Computed values

compound & space group & case & method & remark & result & experimental value \\
\hline
MgZn₃F₈ & Immm, orthorhombic & - & TM & - & mean electron mass 0.46 electron masses & - \\
W₄Ru & I4/m, tetragonal & - & PBEsol & - & lowest optical phonon at the zone centre (negative if imaginary) 123.1 cm⁻¹ & - \\
SiGe₇ & I4̄2m, tetragonal & - & PET-OMAD-S (machine-learned potential) & - & volume 22.4 Å³ per atom & - \\
VNi & Cmmm & on the lattice of VRh & HISS & without LO-TO splitting & top optical phonon 244 cm⁻¹ & - \\
NaYRuH₆ & F4̄3m, cubic & - & vdW-DF-cx & - & computed smallest direct gap 2.550 eV & - \\
rock-salt InTe & - & -1% uniaxial strain parallel to [111] & HISS & - & computed band gap 0.00 eV & unstrained InTe (I4/mcm): band gap 0.22 eV (polycrystal, optical absorption) \\
Ti3MoCuNi & I4/mmm & +1% biaxial strain in the (110) plane & r²SCAN+rVV10 & - & volume 14.5 Å³ per atom & - \\
SrYRu₂Si₂ & P4mm, tetragonal & using the LaYRu₂Si₂ cell parameters & r²SCAN+SOC & - & density of states within about 0.2 eV of the Fermi level 0.654 states/eV per atom & - \\